Simulation summary

| formula | space group | case | theory | V/N [Å³ per atom] | measured |
|---|---|---|---|---|---|
| NbW3 | Immm, #71 | at 4 GPa | hybrid DFT (HSE06) | 16.0 | - |
| Au5Cr | Cmmm, #65 | -0.75% (001) biaxial strain | HSEsol | 16.6 | - |
| B2CTa6Zr3 | C2/m, #12 | - | DFT (r2SCAN) | 16.8 | - |
| Ba4BrI4P | C2/m, #12 | -1.6% (100) biaxial strain | DFT-PBEsol | 42.8 | - |
| Mg2O3Zn | Immm, #71 | +0.8% uniaxial deformation along [001] | rigid-ion Morse (force field) | 9.4 | - |
| AsCa3GaO3 | P63/mmc, #194 | - | MACE-MPA-0 (machine-learned potential) | 20.4 | - |
| cubic spinel Ge2N4Si | - | +3% (111) biaxial strain | DFT (r2SCAN) | 9.8 | - |
| IrNbRu | P63/mmc, #194 | - | DFT (r2SCAN) | 15.3 | - |
| CuMo2Ru | Cmmm, #65 | - | hybrid DFT (HSE06) | 13.9 | - |
| W-phase MgYZn2 | - | - | DFT (LDA) | 18.3 | - |
| Cu2W | P6/mmm, #191 | - | DFT (r2SCAN) | 12.9 | - |
| AsRhSe | P213, #198 | - | TM | 17.5 | - |
| lithium niobite | P63/mmc, #194 | - | DFT (LDA) | 9.1 | volume = 9.66 Å³/atom (diffraction) |
| AlGa2N5Y2 | R3m, #160 | - | r2SCAN+D3(BJ) | 13.6 | - |
| Cu2NiPt | I4/mmm, #139 | - | DFT (LDA) | 11.8 | - |
| ZnLa3O | Pm-3m | - | SevenNet-l3i5 (machine-learned potential) | 26.3 | - |
| AlAs2Ga3P2 | R3m, #160 | - | DFT-PBEsol | 21.4 | - |
| Br4Cs3Fr | Cmmm, #65 | -0.75% (010) biaxial strain | DFT (r2SCAN) | 49.1 | - |
| N3Sc2Zr | P-3m1, #164 | - | rMS-RPBEl | 11.8 | - |
| VBiO5 | C2/c | - | TM | 15.5 | - |
| Cd3Pb2STe4 | R3m, #160 | - | hybrid DFT (HSE06) | 37.8 | - |
| Ti4MoWC4 | Pm | +1.5% biaxial strain in the (001) plane | PET-MAD-S 1.6 (machine-learned potential) | 11.8 | - |
| CdS3Te2Zn4 | Imm2, #44 | - | hybrid DFT (HSE06) | 24.4 | - |
| wurtzite CdS | P63mc | +3% uniaxial strain along [0001] | r2SCAN+D3(BJ) | 25.2 | unstrained CdS (P63mc): volume = 25.12 Å³/atom (diffraction) |